Computed values

BiScSTe2, two-dimensional crystal, both in-plane lattice constants changed by +3% | GGA-PBEsol (remark: doubtful) | conduction band minimum below the vacuum level 5.2 eV
K2Ge2Si2O7 (P-3m1) | GGA-PBE | atomic volume 16 Å³ per atom
Pb2MgS2Se (P-3m1), +2% (0001) biaxial strain | PBE0 | computed smallest direct gap 1.819 eV
CdHgSeTe (P3m1), -1.5% uniaxial strain along [0001] | PET-OMAD-S (machine-learned potential) | energy difference ΔE with respect to the unstrained lattice 1.262 meV per atom | stress along the uniaxial loading direction (positive for tension) -0.833 GPa
TaNb2AsO10 (Pm) | SCAN | computed smallest direct gap 1.111 eV
YSc2InN4 (P4mm), 5 GPa | revPBE | effective mass of electrons 0.27 m_0
GeS, two-dimensional crystal, both in-plane lattice constants changed by -2.4% | PET-MAD-S 1.6 (machine-learned potential) | energy difference ΔE with respect to the unstrained lattice 7.672 meV per atom | mean normal membrane stress (tension positive) -1.339 N/m
GeSi6C7 (R3m), at 4.5 GPa | GFN1-xTB (tight binding) | atomic volume 12 Å³ per atom
ordered Zr0.25Ti0.75Si (Pmc21), Pmc21 configuration, 30% heteroatomic pairs | SevenNet-l3i5 (machine-learned potential) | formation energy from the elements -0.8 eV/atom
TiTa2V5C4 (P3m1) | GGA-PBEsol | atomic volume 12 Å³ per atom
ordered GeSe0.5Te0.5 (P3m1) | GGA-PBEsol | atomic volume 24 Å³ per atom
Rb4PCl (P-6m2), keeping the Cs4PCl lattice | GGA-PBE (remark: doubtful) | electronic density of states near the Fermi level (within about 0.2 eV) 0.132 states/eV per atom
Cs2AgGaF6 (Fm-3m) | HSE | computed band-gap energy 4.7 eV
In3GaTeSe3 (P3m1) | PBE0 | computed smallest direct gap 1.647 eV
rutile SnO2 | GW (G0W0@LDA) | computed band-gap energy 2.7 eV; vs experiment: band gap 3.8 eV (rutile, powder, UV-vis-NIR diffuse reflectance)
ordered PtS0.5Se1.5 (Cm), -1.6% (100) biaxial strain | PBE+D3(BJ) (remark: doubtful) | electronic density of states near the Fermi level (within about 0.2 eV) 0.195 states/eV per atom
ordered Bi2S1.5Se1.5, two-dimensional crystal | GGA-PBE | VBM depth below vacuum 6.1 eV
Cs2TlFeF6 (Fm-3m), [110], [001] shear strain component = +1.12% | DFT-LDA | magnetic moment 0.5 μB per atom
Pb2CdSn3Te6 (P4/mmm), +1% uniaxial deformation along [110], cell otherwise fixed | GGA-PBEsol | energy difference ΔE with respect to the unstrained lattice 0.793 meV per atom | stress along the uniaxial loading direction (positive for tension) 1.123 GPa
LaSc2LuO6 (R32) | MACE-MPA-0 (machine-learned potential) | atomic volume 13 Å³ per atom
Dy8Fe5C12 (C2/m) | GGA-PBE | formation energy from the elements -0.2 eV/atom
ScV2CoH6 (Amm2) | r2SCAN+rVV10 | electronic density of states near the Fermi level (within about 0.2 eV) 0.428 states/eV per atom
ordered Sb2S1.5Se1.5 (P21/m), -1% (001) biaxial strain | r2SCAN+D3(BJ) | lattice parameter a 11.24 angstrom | lattice parameter b 3.871 angstrom | c 11.87 angstrom | volumetric mass density 5.276 g/cm3 | average nearest-neighbor distance 2.566 angstrom | minimum distance from Sb to its nearest neighbors 2.467 angstrom
ordered CdS0.25Se0.5Te0.25 (Pm), -2% (001) biaxial strain | r²SCAN | effective mass of electrons 0.11 m_0